Computed values

InGaAlP₃ (P3m1, trigonal) / r²SCAN+D3(BJ) (remark: without LO-TO splitting) / highest phonon wavenumber at q = 0 (without LO–TO splitting): 448 1/cm
Ga₂AlP₂N (Cm, monoclinic) / PET-OMat-S+D3(BJ) (machine-learned potential) (remark: without LO-TO splitting) / highest phonon wavenumber at q = 0 (without LO–TO splitting): 667 1/cm
In₂BP₃ (I4̄m2, tetragonal) / PBE+D3 (remark: without LO-TO splitting) / highest phonon wavenumber at q = 0 (without LO–TO splitting): 604 1/cm
TiMoN₂ (Imm2, orthorhombic) / r²SCAN+rVV10 (remark: without LO-TO splitting) / highest phonon wavenumber at q = 0 (without LO–TO splitting): 634 1/cm
ordered Cd₀.₅Zn₀.₅S (P3m1, trigonal) / PET-OMAD-S (machine-learned potential) (remark: without LO-TO splitting) / highest phonon wavenumber at q = 0 (without LO–TO splitting): 322 1/cm
CsCl-type ScAu / PBEsol (remark: without LO-TO splitting) / highest phonon wavenumber at q = 0 (without LO–TO splitting): 151 1/cm
β-tin, (001) plane strained biaxially by +1.6% / PBEsol (remark: without LO-TO splitting) / highest phonon wavenumber at q = 0 (without LO–TO splitting): 122 1/cm; vs observed: Sn (β-Sn, I41/amd): highest zone-centre phonon 126.6 cm⁻¹ (Γ5 mode, zero-pressure value of fit to pressure data, Raman spectroscopy)
BN (boron nitride) (P6₃/mmc, hexagonal) / PBEsol (remark: without LO-TO splitting) / highest phonon wavenumber at q = 0 (without LO–TO splitting): 1118 1/cm; vs observed: BN (hexagonal, P63/mmc): highest zone-centre phonon 1370 cm⁻¹ (Lorentz oscillator parameters from literature infrared data)
coloradoite (mercury telluride), 4 GPa / PBEsol (remark: without LO-TO splitting) / highest phonon wavenumber at q = 0 (without LO–TO splitting): 130 1/cm; vs observed: HgTe (zinc blende, F-43m): highest zone-centre phonon 116 cm⁻¹ (film, 1.5 K, resonant Raman scattering)
Li₃As (lithium arsenide) (P6₃/mmc, hexagonal), +1% axial strain in the [0001] direction / PBEsol (remark: without LO-TO splitting) / highest phonon wavenumber at q = 0 (without LO–TO splitting): 453 1/cm
TaMoN₂ (P6̄m2, hexagonal) / PBEsol (remark: without LO-TO splitting) / highest phonon wavenumber at q = 0 (without LO–TO splitting): 612 1/cm
half-Heusler LiAlSi / PBEsol (remark: without LO-TO splitting) / highest phonon wavenumber at q = 0 (without LO–TO splitting): 372 1/cm
Sc3SnC (Pm-3m) / PBEsol (remark: without LO-TO splitting) / highest phonon wavenumber at q = 0 (without LO–TO splitting): 517 1/cm
BeCuS₂ (P4̄m2, tetragonal) / PET-OMat-S (machine-learned potential) (remark: without LO-TO splitting) / highest phonon wavenumber at q = 0 (without LO–TO splitting): 544 1/cm
2H-SnS2 (P-3m1) / LDA (remark: without LO-TO splitting) / highest phonon wavenumber at q = 0 (without LO–TO splitting): 334 1/cm; vs observed: highest zone-centre phonon 339 cm⁻¹ (single crystal, room-temperature far-infrared reflectivity)
BaAg₂S₂ (I4/mmm, tetragonal) / PBEsol (remark: without LO-TO splitting) / highest phonon wavenumber at q = 0 (without LO–TO splitting): 266 1/cm
Hf₂TaWN₂ (P4mm, tetragonal) / PET-OMat-S (machine-learned potential) (remark: without LO-TO splitting) / highest phonon wavenumber at q = 0 (without LO–TO splitting): 492 1/cm
AlBNP (P3m1, trigonal) / PBE (remark: without LO-TO splitting) / highest phonon wavenumber at q = 0 (without LO–TO splitting): 827 1/cm
In (Cmce) / r2SCAN (remark: without LO-TO splitting) / highest phonon wavenumber at q = 0 (without LO–TO splitting): 158 1/cm
W2VN3 (P-6m2) / PET-OMat-S (machine-learned potential) (remark: without LO-TO splitting) / highest phonon wavenumber at q = 0 (without LO–TO splitting): 552 1/cm
TiMoC (I-4m2) / r2SCAN (remark: without LO-TO splitting) / highest phonon wavenumber at q = 0 (without LO–TO splitting): 755 1/cm
RbLaS₂ (R3̄m, rhombohedral) / PBEsol (remark: without LO-TO splitting) / highest phonon wavenumber at q = 0 (without LO–TO splitting): 237 1/cm
rock-salt CsCl (Fm-3m) / PBEsol (remark: without LO-TO splitting) / highest phonon wavenumber at q = 0 (without LO–TO splitting): 98 1/cm; vs observed: CsCl (Pm-3m): highest zone-centre phonon 101 cm⁻¹ (film, far-infrared transmission)
rock salt lead telluride, 2 GPa / PET-OMAD-S (machine-learned potential) (remark: without LO-TO splitting) / highest phonon wavenumber at q = 0 (without LO–TO splitting): 58 1/cm; vs observed: PbTe (rock salt, Fm-3m) at ambient pressure: highest zone-centre phonon 18 cm⁻¹ (5 K, optical spectroscopy)
Ga2NAs (P-4m2) / PBEsol (remark: without LO-TO splitting) / highest phonon wavenumber at q = 0 (without LO–TO splitting): 456 1/cm
YGa₂ (P6/mmm, hexagonal), (0001) biaxial strain, ε∥ = +3.6%, ε⊥ = 0 / PET-OMAD-S (machine-learned potential) (remark: without LO-TO splitting) / highest phonon wavenumber at q = 0 (without LO–TO splitting): 234 1/cm
B2 RuGa (Pm3̄m, cubic) / vdW-DF-cx (remark: without LO-TO splitting) / highest phonon wavenumber at q = 0 (without LO–TO splitting): 222 1/cm
MgZn₂Se₃ (I4̄m2, tetragonal) / PET-OMat-S (machine-learned potential) (remark: without LO-TO splitting) / highest phonon wavenumber at q = 0 (without LO–TO splitting): 311 1/cm
VTaC2 (P-6m2) / MACE-MPA-0 (machine-learned potential) (remark: without LO-TO splitting) / highest phonon wavenumber at q = 0 (without LO–TO splitting): 575 1/cm
Al₂NP (R3̄m, rhombohedral) / LDA (remark: without LO-TO splitting) / highest phonon wavenumber at q = 0 (without LO–TO splitting): 500 1/cm
TiMoSi (I4₁md, tetragonal) / r2SCAN (remark: without LO-TO splitting) / highest phonon wavenumber at q = 0 (without LO–TO splitting): 424 1/cm
hexagonal niobium diboride / r2SCAN (remark: without LO-TO splitting) / highest phonon wavenumber at q = 0 (without LO–TO splitting): 796 1/cm